Computed values

According to PBEsol, a (11-20) slab of GeSiC (P3m1) (d_slab = 6.6 Å) has an E_vac − E_F of 4.5 eV.
According to LDA, the (11-20) surface of TiMoN2 (P-6m2) (7.1 Å film) has an E_vac − E_F of 4.0 eV.
According to LAK, a (100) slab of InGa2B2P5 (I-4m2) (d_slab = 5.4 Å) has an E_vac − E_F of 5.0 eV.
According to PBE, a 2D form of rhombohedral graphite (carbon) (R-3m) (1-layer) (remark: doubtful) has an E_vac − E_F of 4.2 eV. In experiments on C (graphene, P63/mmc), the work function is 4.34 eV (monolayer, film).
According to PBEsol, the (010) surface of PtPdSi2 (P21/m) (5.4 Å film) has an E_vac − E_F of 4.7 eV.
At the PBEsol level, a (111) thin film of MgAg3 (t ≈ 7 Å, outermost Mg atoms replaced with Pb) (remark: doubtful) shows an E_vac − E_F of 4.2 eV.
According to PBE, a (111) slab of Ru (ruthenium) (Fm-3m) (d_slab = 17.6 Å) has an E_vac − E_F of 5.0 eV. Experiment gives Ru (hexagonal close packed, P63/mmc) a work function of 4.71 eV.
According to rev-vdW-DF2, a (11-20) slab of HfN (hafnium nitride) (P63mc) (d_slab = 6.9 Å) has an E_vac − E_F of 3.9 eV. In the lab, HfN (Fm-3m) shows a work function of 3.7 eV.
According to PBE, a (111) slab of LaIn3 (Pm-3m) (d_slab = 5.5 Å) has an E_vac − E_F of 3.4 eV.
According to PBE, a (11-20) slab of θ-tantalum nitride (P-6m2) (d_slab = 4.4 Å) has an E_vac − E_F of 4.2 eV. Measurements on TaN (phase not stated) find a work function of 4.3 eV (film, approximate, gate metal).
According to LDA, a (100) slab of MgInAl2Si2 (Pmn21) (d_slab = 7.9 Å) has an E_vac − E_F of 4.3 eV.
According to PBE+D3, a (10-10) slab of LiC6 (P6/mmm) (d_slab = 14.9 Å) has an E_vac − E_F of 5.5 eV.
According to PBE, Ge_Ga in a sheet of InGaSSe (1 in every 9 substituted) (remark: doubtful) has an E_vac − E_F of 4.9 eV.
At the r²SCAN level, the (110) surface of Heusler LiPd2Ge (Fm-3m) (8.5 Å film) shows an E_vac − E_F of 4.3 eV.
According to PBE, a (100) slab of GaPb2Sn2 (P2/c) (d_slab = 12.2 Å) has an E_vac − E_F of 3.7 eV.
At the PBEsol level, a (110) slab of HfTi2N3 (I4/mmm) (d_slab = 6.5 Å) shows an E_vac − E_F of 2.6 eV.